DFT results

According to PBEsol+DMFT, CdI2-type nickel dioxide has a long-time d-shell moment in the paramagnet (maximum over sites) of 0.000 μB and a maximum equal-time d-shell moment of 1.192 μB.

At the MACE-MPA-0 (machine-learned potential) level, TlSbF4 [#5] (-2% equibiaxial strain in (001)) shows a mean atomic volume of 22.7 Å^3/atom. In the lab, unstrained TlSbF4 (P21/c) shows a volume of 18.04 Å³/atom (diffraction).

At the r2SCAN level, Cr2AlC (chromium aluminum carbide) [#12] shows a total magnetic moment per atom of 0.45 Bohr magnetons per atom.

According to rVV10, Ga2In2STe3 [#156] (remark: without LO-TO splitting) has a highest-frequency Γ mode without LO–TO splitting of 264 cm^-1.

According to r2SCAN, AlHfY [#129] has a density of states N(E) averaged over approximately EF ± 0.2 eV of 0.870 states/eV per atom, an unscreened plasma energy averaged over polarisation directions of 2.742 eV, an in-plane Drude plasma frequency of 2.869 eV, a ħω_p,c of 2.468 eV, a ⟨ρλ⟩ (orientational average) of 19.70 10⁻¹⁶ Ω m² and a basal-plane ρλ of 19.00 10⁻¹⁶ Ω m².

According to PET-OMat-S (machine-learned potential), Al3Ga2TlAs6 [#156] has a mean atomic volume of 24.9 Å^3/atom.

According to B3PW91, Ga2InScN4 [#12] (in the unit cell of ScInAl2N4) has a computed E_gap of 3.31 eV.

At the r²SCAN+SOC level, HfCaSb [#129] shows a mean atomic volume of 26.1 Å^3/atom.